Computed values

Q: What does HSE06 give for BaMnWO6 (space group P312)?
A: The theoretical band gap E_g is 3.63 eV.

Q: What does SOGGA11 give for Cu4ZnGe (space group P-1)?
A: The theoretical band gap E_g is 0.00 eV.

Task: estimate the HSE06+D3 result for C8H12N4 (space group P-1).
Answer: theoretical band gap E_g 4.82 eV

Q: What does r2SCAN+SOC give for TaMo15 (space group Pm-3m) (+1% biaxial strain in the (001) plane)?
A: The theoretical band gap E_g is 0.00 eV.

Q: What does r2SCAN give for Ba3Sr2CaPd3Ag3 (space group C2)?
A: The theoretical band gap E_g is 0.00 eV.

Q: What does AM05 give for ZrNbC (space group P-3m1) (at 2.5 GPa)?
A: The theoretical band gap E_g is 0.00 eV.

Q: What does r2SCAN+D3(BJ) give for Sb2SSe2 (space group C2/m) (at 0.5 GPa)?
A: The theoretical band gap E_g is 0.73 eV.
In experiments on Sb2SSe2 (alloy, Pnma), the band gap is 1.25 eV (nanostructure, optical absorption).

Q: What does rVV10 give for MnPd3Ni4 (space group I4/mmm)?
A: The theoretical band gap E_g is 0.00 eV.

Task: estimate the HSE06 result for La5Cd2Sn (space group I4/mcm) (-3.6% biaxial strain in the (001) plane, other dimensions held).
Answer: theoretical band gap E_g 0.00 eV

Task: estimate the r2SCAN+rVV10 result for HfSnPt2S8 (space group P2/m) (+1% biaxial strain in the (001) plane).
Answer: theoretical band gap E_g 0.00 eV

Q: What does r2SCAN give for Co2Au3In2Bi (space group Pmm2)?
A: The theoretical band gap E_g is 0.00 eV.

Q: What does PBEsol give for SrLaAgZn (space group Pm) (Pm order with 75% unlike pairs)?
A: The theoretical band gap E_g is 0.00 eV.

Q: What does PBEsol give for ordered Cd0.25Hg0.75Te (space group Pmn21) (-2.25% biaxial strain in the (001) plane, other dimensions held)?
A: The theoretical band gap E_g is 0.00 eV.

Q: What does r2SCAN+D3(BJ) give for C3H6O (space group P21/c) (at 1.5 GPa)?
A: The theoretical band gap E_g is 3.91 eV.

Q: What does PBEsol give for Rb2NaNiF6 (space group Fm-3m)?
A: The theoretical band gap E_g is 0.00 eV.

Task: estimate the rSCAN result for Co2Al3 (space group P-3m1).
Answer: theoretical band gap E_g 0.00 eV

Task: estimate the LAK result for Sc2Se (space group P-3m1).
Answer: theoretical band gap E_g 0.00 eV

Q: What does HSE06 give for Sr2PtNi3 (space group R-3m)?
A: The theoretical band gap E_g is 0.00 eV.

Task: estimate the HSE06 result for Pb4GeS5 (space group I4) (-1.6% biaxial strain in the (001) plane).
Answer: theoretical band gap E_g 1.00 eV

Task: estimate the RS-DDH result for ZnBr3 (space group C2) (on the lattice of CdBr3).
Answer: theoretical band gap E_g 4.53 eV

Task: estimate the DD-RSH-CAM result for α-cristobalite SiO2 (space group P41212).
Answer: theoretical band gap E_g 10.84 eV
Measurements on SiO2 (quartz, P3121) find a band gap of 9.0 eV (approximate).

Task: estimate the DD-r2SCANH result for C6H7FO3 (space group P1) (at 1 GPa).
Answer: theoretical band gap E_g 9.28 eV

Task: estimate the HSE06 result for Tl2GeClBr5 (space group I4mm).
Answer: theoretical band gap E_g 2.00 eV

Q: What does GW (G0W0@PBE) give for InSe2 (space group P-3m1)?
A: The theoretical band gap E_g is 0.00 eV.